DFT results

Task: estimate the HSE06 hybrid DFT result for NaCl-type InSe(001) surface (d_slab = 8.7 Å) (remark: doubtful).
Answer: electron work function 4.32 eV
In the lab, InSe (R3m) shows a work function of 4.5 eV ((001) face, XPS secondary-electron cutoff).

Task: estimate the HSE06 hybrid DFT result for Mo3TaGe7Si [Pm].
Answer: N(E) within ~0.4 eV of EF 0.170 states/eV per atom